crystal & symmetry & case & theory & remark & work function [eV] & experiment \\
\hline
VSe2 & P-3m1 & sheet, 1 layer & vdW-DF-cx & not the ground state & 5.1 & VSe2 (P-3m1): work function 5 eV (film, 1 layer, 300 K, synchrotron photoemission) \\
MoRu2Al & Fm-3m & (110) surface, 4.3 Å film & DFT (PBEsol) & - & 4.8 & - \\